DFT results

lithium gallium telluride (R3m), in the LiInTe2 lattice | DFT (r2SCAN) (remark: without LO-TO splitting) | top optical phonon 325 cm⁻¹ [lab value: unstrained LiGaTe2 (I-42d): highest zone-centre phonon = 340 cm⁻¹ (Raman and infrared spectra)]
β-H2CoO2 | r²SCAN+rVV10 | volume 7.6 Å³ per atom